Calculated properties

crystal & space group & case & functional & average volume per atom [A^3/atom] & experiment \\
\hline
TiNbVW & F-43m & +0.75% biaxial strain in the (001) plane & PET-OMAD-S (machine-learned potential) & 15.6 & - \\
InNbO4 & Pnc2 & -2.4% biaxial strain in the (001) plane & r2SCAN+D3(BJ) & 11.8 & unstrained InNbO4 (P2/c): volume 11.96 Å³/atom (diffraction) \\
kesterite Cu$_2$ZnSnSe$_4$ & - & - & HSE06 & 23.4 & Cu2ZnSnSe4 (I-42m): volume 22.93 Å³/atom (diffraction) \\
Nb2W3Ta4 & P-3m1 & - & HSE12s & 17.1 & - \\
Pb$_3$Sn$_2$Se$_2$Te$_3$ & R3m & - & r2SCAN & 31.6 & - \\
In$_4$GaAsSb$_4$ & Imm2 & +1.2% biaxial strain in the (001) plane & optPBE-vdW & 34.6 & - \\
AlB$_3$P$_2$As$_2$ & Cmm2 & - & LDA & 14.4 & - \\
CsLiS & P4/nmm & - & PET-OMAD-S (machine-learned potential) & 25.0 & - \\